Calculated properties

- wurtzite CdS (space group P63mc), +3% biaxial strain in the (0001) plane: DFT-PBEsol average volume per atom 25.4 A^3/atom; vs experiment: unstrained CdS (P63mc): volume 25.12 Å³/atom (diffraction)
- L10 AuCu: DFT-PBEsol wavenumber of the lowest-lying optical phonon at the Brillouin zone centre (negative if imaginary) 145.8 1/cm
- In2NP (space group P3m1), -1.5% biaxial strain in the (0001) plane: DFT-r2SCAN E_strained − E_unstrained 4.758 meV/atom, mean in-plane stress σ_∥ (positive = tensile) -2.512 GPa
- AgAl (space group Pm): DFT-HSE06 calculated electronic band gap 0.00 eV
- chalcopyrite BeSiP2: PET-OMAD-S (machine-learned potential) (remark: without LO-TO splitting) highest Γ-point phonon frequency 601 1/cm
- Cd5SSeTe3 (space group R3m), +0.8% uniaxial strain along [0001]: PET-OMAD-S (machine-learned potential) wavenumber of the lowest-lying optical phonon at the Brillouin zone centre (negative if imaginary) 20.42 1/cm
- HgIn2Se2Te2 (space group C2): DFT-PBEsol formation energy per atom -0.34 eV atom⁻¹
- BiSb3S4Te2 (space group Cm): rVV10 mass per unit volume 5.610 g/cm^3, average nearest-neighbor distance ⟨d_NN⟩ 2.847 angstrom, a-axis length 19.21 angstrom, length of lattice vector b 4.136 angstrom, unit-cell edge length c 7.190 angstrom, angle β between the conventional lattice vectors a and c 97.17 °
- CsZnCdBO3Cl2 (space group R3): LDA+U ⟨ε_∞⟩ 2.572, zero-frequency electronic refractive index (directional average) 1.604, refractive index difference n_e − n_o -0.003
- ScAlO3 (space group R3c): SG4 hole effective mass (harmonic mean over directions) 1.087 mₑ
- PtCo2Pd (space group P4mm), on the lattice of FeCo2Pd: AM05+SOC total magnetic moment per atom 0.97 μB per atom
- TiMo3S5Se3 (space group P3m1): DFT-HSE06 calculated electronic band gap 0.00 eV
- BaCaBiSbO6 (space group R3): DFT-PBEsol (remark: doubtful) hole effective mass (harmonic mean over directions) 1.447 mₑ
- BiSbTe3 (space group Cm): rVV10 G_Hill 15.69 GPa, Young's modulus (Voigt–Reuss–Hill average) 40.48 GPa, maximum phonon frequency at Γ (simulation cell) 147.5 1/cm, ΔH_mix relative to Bi2Te3 (R3m) and Sb2Te3 (R3m) 0.693 meV/atom, Poisson's ratio from the Hill-averaged bulk and shear moduli 0.290
- Ge3Se4O2 (space group P1), +1.2% biaxial strain in the (010) plane: DFT-r2SCAN average volume per atom 23.6 A^3/atom
- CdAl4As4Te (space group R3m): AM05 calculated direct band gap 0.761 eV